Simulation summary

crystal & symmetry & system & expt. & theory & result \\
\hline
C$_{31}$H$_{19}$N$_{3}$ & Cc, #9 & 3 GPa & C31H19N3 (Cc) at ambient pressure: volume = 10.31 Å³/atom (102 K, diffraction) & rVV10 & volume 9 Å3/atom \\
Zr$_{2}$TiSn$_{2}$Se$_{10}$ (zirconium titanium tin selenide) & P3m1, #156 & - & - & HSE03 & theoretical energy band gap 0.6 eV \\
Pt$_{2}$NiSi$_{3}$ (platinum nickel silicide) & R3m, #160 & - & - & DFT-LDA & density of states within about 0.2 eV of the Fermi energy 0.391 states/eV per atom \\
LaY$_{3}$Ag$_{2}$ intermetallic & P4/mmm, #123 & under uniaxial strain of +3.6% in the [110] direction & - & r2SCAN meta-GGA & density of states within about 0.2 eV of the Fermi energy 1.048 states/eV per atom; strain energy per atom 6.519 meV atom⁻¹; uniaxial stress (+ tensile, − compressive) 2.050 GPa \\